First-principles data

Task: estimate the DFT-r2SCAN result for LaNi4Cu in P-6m2.
Answer: unscreened Drude plasma energy 3.38 eV, smallest principal value of unscreened ħω_p 3.09 eV, lowest bulk plasmon energy 19.23 eV, negative of the ratio of the real to the imaginary part of the permittivity at 633 nm 0.33, fraction of incident sunlight absorbed by an opaque specimen 37 % and daylight transmittance of a 10 nm film 22 %

Task: estimate the DFT-r2SCAN result for ZrSn3 in Cmcm.
Answer: unscreened Drude plasma energy 3.61 eV, smallest principal value of unscreened ħω_p 2.30 eV, lowest bulk plasmon energy 14.85 eV, negative of the ratio of the real to the imaginary part of the permittivity at 633 nm 0.01, fraction of incident sunlight absorbed by an opaque specimen 36 % and daylight transmittance of a 10 nm film 14 %

Task: estimate the DFT-r2SCAN result for Ni7Ge2Si in I4/mmm.
Answer: unscreened Drude plasma energy 4.17 eV, smallest principal value of unscreened ħω_p 4.05 eV, lowest bulk plasmon energy 18.43 eV, negative of the ratio of the real to the imaginary part of the permittivity at 633 nm 0.55, fraction of incident sunlight absorbed by an opaque specimen 37 % and daylight transmittance of a 10 nm film 28 %

Task: estimate the DFT-r2SCAN result for Ca3Cu4Zn2 in C2/m.
Answer: unscreened Drude plasma energy 4.76 eV, smallest principal value of unscreened ħω_p 3.16 eV, lowest bulk plasmon energy 11.18 eV, negative of the ratio of the real to the imaginary part of the permittivity at 633 nm 1.5, fraction of incident sunlight absorbed by an opaque specimen 26 % and daylight transmittance of a 10 nm film 45 %

Q: What does DFT-r2SCAN give for LaPdCuSi2 in I-4m2?
A: The unscreened Drude plasma energy is 5.39 eV, the smallest principal value of unscreened ħω_p is 4.95 eV, the lowest bulk plasmon energy is 14.34 eV, the negative of the ratio of the real to the imaginary part of the permittivity at 633 nm is 0.02, the fraction of incident sunlight absorbed by an opaque specimen is 45 % and the daylight transmittance of a 10 nm film is 35 %.

Q: What does DFT-r2SCAN give for Hf2GaN in P63/mmc?
A: The unscreened Drude plasma energy is 4.45 eV, the smallest principal value of unscreened ħω_p is 4.02 eV, the lowest bulk plasmon energy is 15.61 eV, the fraction of incident sunlight absorbed by an opaque specimen is 45 %, the daylight transmittance of a 10 nm film is 20 % and the width of the hyperbolic region is 0.00 eV.

Q: What does DFT-r2SCAN give for SmCoIn5 in P4/mmm?
A: The unscreened Drude plasma energy is 4.37 eV, the smallest principal value of unscreened ħω_p is 3.41 eV, the lowest bulk plasmon energy is 12.52 eV, the fraction of incident sunlight absorbed by an opaque specimen is 40 %, the daylight transmittance of a 10 nm film is 12 % and the width of the hyperbolic region is 0.00 eV.

Q: What does DFT-r2SCAN give for SrNiRhAs2 in I-4m2?
A: The unscreened Drude plasma energy is 4.25 eV, the smallest principal value of unscreened ħω_p is 3.07 eV, the lowest bulk plasmon energy is 15.51 eV, the negative of the ratio of the real to the imaginary part of the permittivity at 633 nm is 0.09, the fraction of incident sunlight absorbed by an opaque specimen is 45 % and the daylight transmittance of a 10 nm film is 43 %.

Task: estimate the DFT-r2SCAN result for YCuPO in P4/nmm.
Answer: unscreened Drude plasma energy 3.61 eV, smallest principal value of unscreened ħω_p 0.91 eV, lowest bulk plasmon energy 1.67 eV, width of the transparent region above the plasmon frequency 0.27 eV, fraction of incident sunlight absorbed by an opaque specimen 59 % and daylight transmittance of a 10 nm film 62 %

Task: estimate the r2SCAN+rVV10 result for Sb3O2S2 in C2/m.
Answer: unscreened Drude plasma energy 2.85 eV, smallest principal value of unscreened ħω_p 1.77 eV, lowest bulk plasmon energy 10.31 eV, fraction of incident sunlight absorbed by an opaque specimen 67 %, daylight transmittance of a 10 nm film 54 % and width of the hyperbolic region 0.29 eV

Task: estimate the DFT-r2SCAN result for La2Pd4ZnGe3 in P-4m2.
Answer: unscreened Drude plasma energy 3.96 eV, smallest principal value of unscreened ħω_p 3.21 eV, lowest bulk plasmon energy 12.83 eV, negative of the ratio of the real to the imaginary part of the permittivity at 633 nm 0.21, fraction of incident sunlight absorbed by an opaque specimen 41 % and daylight transmittance of a 10 nm film 35 %

Q: What does r2SCAN+rVV10 give for YAlC in Cmcm?
A: The unscreened Drude plasma energy is 2.76 eV, the smallest principal value of unscreened ħω_p is 2.33 eV, the lowest bulk plasmon energy is 16.76 eV, the fraction of incident sunlight absorbed by an opaque specimen is 57 %, the daylight transmittance of a 10 nm film is 33 % and the width of the hyperbolic region is 0.00 eV.

Q: What does DFT-r2SCAN give for Pd5Sn2 in Ibam?
A: The unscreened Drude plasma energy is 4.96 eV, the smallest principal value of unscreened ħω_p is 4.28 eV, the negative of the ratio of the real to the imaginary part of the permittivity at 633 nm is 0.32, the fraction of incident sunlight absorbed by an opaque specimen is 35 %, the daylight transmittance of a 10 nm film is 29 % and the width of the hyperbolic region is 0.00 eV.

Task: estimate the DFT-r2SCAN result for Pd2Si in Pnma.
Answer: unscreened Drude plasma energy 4.25 eV, smallest principal value of unscreened ħω_p 3.66 eV, lowest bulk plasmon energy 18.35 eV, fraction of incident sunlight absorbed by an opaque specimen 45 %, daylight transmittance of a 10 nm film 21 % and width of the hyperbolic region 0.00 eV
When Pd2Si (P-62m) is measured, the plasma energy is 2.8 eV (Drude fit to optical constants).

Q: What does DFT-r2SCAN give for Cu2NbGe in P4/mmm?
A: The unscreened Drude plasma energy is 4.45 eV, the smallest principal value of unscreened ħω_p is 3.60 eV, the lowest bulk plasmon energy is 16.90 eV, the fraction of incident sunlight absorbed by an opaque specimen is 50 %, the daylight transmittance of a 10 nm film is 26 % and the width of the hyperbolic region is 0.00 eV.

Task: estimate the DFT-r2SCAN result for Ni7GaSi2 in I4/mmm.
Answer: unscreened Drude plasma energy 3.60 eV, smallest principal value of unscreened ħω_p 3.41 eV, lowest bulk plasmon energy 18.18 eV, negative of the ratio of the real to the imaginary part of the permittivity at 633 nm 0.56, fraction of incident sunlight absorbed by an opaque specimen 36 % and daylight transmittance of a 10 nm film 29 %

Task: estimate the DFT-r2SCAN result for Ca2Ga3Al in Cm.
Answer: unscreened Drude plasma energy 3.27 eV, smallest principal value of unscreened ħω_p 2.73 eV, lowest bulk plasmon energy 13.16 eV, fraction of incident sunlight absorbed by an opaque specimen 43 %, daylight transmittance of a 10 nm film 14 % and width of the hyperbolic region 0.00 eV

Task: estimate the DFT-r2SCAN result for YNi4P2 in R-3m.
Answer: unscreened Drude plasma energy 4.55 eV, smallest principal value of unscreened ħω_p 2.55 eV, lowest bulk plasmon energy 18.68 eV, negative of the ratio of the real to the imaginary part of the permittivity at 633 nm 0.18, fraction of incident sunlight absorbed by an opaque specimen 42 % and daylight transmittance of a 10 nm film 37 %

Task: estimate the DFT-r2SCAN result for PdSn4 in Ccce.
Answer: unscreened Drude plasma energy 4.60 eV, smallest principal value of unscreened ħω_p 4.33 eV, lowest bulk plasmon energy 14.13 eV, negative of the ratio of the real to the imaginary part of the permittivity at 633 nm 0.42, fraction of incident sunlight absorbed by an opaque specimen 28 % and daylight transmittance of a 10 nm film 12 %

Task: estimate the DFT-r2SCAN result for YIrSb in Pnma.
Answer: unscreened Drude plasma energy 3.68 eV, smallest principal value of unscreened ħω_p 2.91 eV, lowest bulk plasmon energy 17.24 eV, fraction of incident sunlight absorbed by an opaque specimen 52 %, daylight transmittance of a 10 nm film 37 % and width of the hyperbolic region 0.00 eV

Q: What does DFT-r2SCAN give for CuZn2 in Cmcm?
A: The unscreened Drude plasma energy is 9.23 eV, the smallest principal value of unscreened ħω_p is 9.16 eV, the lowest bulk plasmon energy is 12.17 eV, the negative of the ratio of the real to the imaginary part of the permittivity at 633 nm is 1.6, the fraction of incident sunlight absorbed by an opaque specimen is 21 % and the daylight transmittance of a 10 nm film is 42 %.

Q: What does DFT-r2SCAN give for La2In3Sn in Pmm2?
A: The unscreened Drude plasma energy is 3.30 eV, the smallest principal value of unscreened ħω_p is 2.78 eV, the lowest bulk plasmon energy is 11.95 eV, the negative of the ratio of the real to the imaginary part of the permittivity at 633 nm is 0.07, the fraction of incident sunlight absorbed by an opaque specimen is 46 % and the daylight transmittance of a 10 nm film is 30 %.

Task: estimate the DFT-r2SCAN result for ZnGeAs2 in R3m.
Answer: unscreened Drude plasma energy 1.68 eV, smallest principal value of unscreened ħω_p 1.36 eV, lowest bulk plasmon energy 16.46 eV, fraction of incident sunlight absorbed by an opaque specimen 66 %, daylight transmittance of a 10 nm film 49 % and width of the hyperbolic region 0.00 eV

Q: What does DFT-r2SCAN give for Mg6In12Sn in R-3m?
A: The unscreened Drude plasma energy is 5.15 eV, the smallest principal value of unscreened ħω_p is 4.91 eV, the lowest bulk plasmon energy is 11.28 eV, the negative of the ratio of the real to the imaginary part of the permittivity at 633 nm is 1.5, the fraction of incident sunlight absorbed by an opaque specimen is 16 % and the daylight transmittance of a 10 nm film is 14 %.

Task: estimate the DFT-r2SCAN result for La2Ni3AgGa4 in P-4m2.
Answer: unscreened Drude plasma energy 4.18 eV, smallest principal value of unscreened ħω_p 3.13 eV, lowest bulk plasmon energy 13.05 eV, negative of the ratio of the real to the imaginary part of the permittivity at 633 nm 0.48, fraction of incident sunlight absorbed by an opaque specimen 37 % and daylight transmittance of a 10 nm film 34 %

Task: estimate the DFT-r2SCAN result for CaPd3Al2 in P6/mmm.
Answer: unscreened Drude plasma energy 5.26 eV, smallest principal value of unscreened ħω_p 2.66 eV, lowest bulk plasmon energy 10.64 eV, negative of the ratio of the real to the imaginary part of the permittivity at 633 nm 1.3, fraction of incident sunlight absorbed by an opaque specimen 31 % and daylight transmittance of a 10 nm film 41 %

Task: estimate the r2SCAN+rVV10 result for NdSb in P4/mmm.
Answer: unscreened Drude plasma energy 4.00 eV, smallest principal value of unscreened ħω_p 2.72 eV, lowest bulk plasmon energy 14.59 eV, fraction of incident sunlight absorbed by an opaque specimen 48 %, daylight transmittance of a 10 nm film 25 % and width of the hyperbolic region 0.12 eV

Q: What does DFT-r2SCAN give for Dy2RhSi3 in P63/mmc?
A: The unscreened Drude plasma energy is 2.89 eV, the lowest bulk plasmon energy is 16.35 eV, the fraction of incident sunlight absorbed by an opaque specimen is 48 %, the daylight transmittance of a 10 nm film is 25 %, the width of the hyperbolic region is 0.00 eV and the ⟨ε_2^inter⟩ (800–2500 nm) is 24.

Task: estimate the DFT-r2SCAN result for Ti5Ru6As in Immm.
Answer: unscreened Drude plasma energy 2.57 eV, smallest principal value of unscreened ħω_p 2.27 eV, lowest bulk plasmon energy 13.46 eV, fraction of incident sunlight absorbed by an opaque specimen 43 %, daylight transmittance of a 10 nm film 11 % and width of the hyperbolic region 0.00 eV

Task: estimate the DFT-r2SCAN result for LaCo4Ge6 in I-42m.
Answer: unscreened Drude plasma energy 2.50 eV, smallest principal value of unscreened ħω_p 1.34 eV, lowest bulk plasmon energy 16.84 eV, fraction of incident sunlight absorbed by an opaque specimen 50 %, daylight transmittance of a 10 nm film 18 % and width of the hyperbolic region 0.00 eV

Task: estimate the DFT-r2SCAN result for Ag5In in Cmmm.
Answer: unscreened Drude plasma energy 8.12 eV, smallest principal value of unscreened ħω_p 7.86 eV, negative of the ratio of the real to the imaginary part of the permittivity at 633 nm 3.5, fraction of incident sunlight absorbed by an opaque specimen 14 %, daylight transmittance of a 10 nm film 44 % and width of the hyperbolic region 0.00 eV

Q: What does r2SCAN+rVV10 give for Ag2AuGeTe4 in I-42m?
A: The unscreened Drude plasma energy is 2.86 eV, the smallest principal value of unscreened ħω_p is 2.75 eV, the lowest bulk plasmon energy is 13.57 eV, the fraction of incident sunlight absorbed by an opaque specimen is 66 %, the daylight transmittance of a 10 nm film is 62 % and the width of the hyperbolic region is 0.00 eV.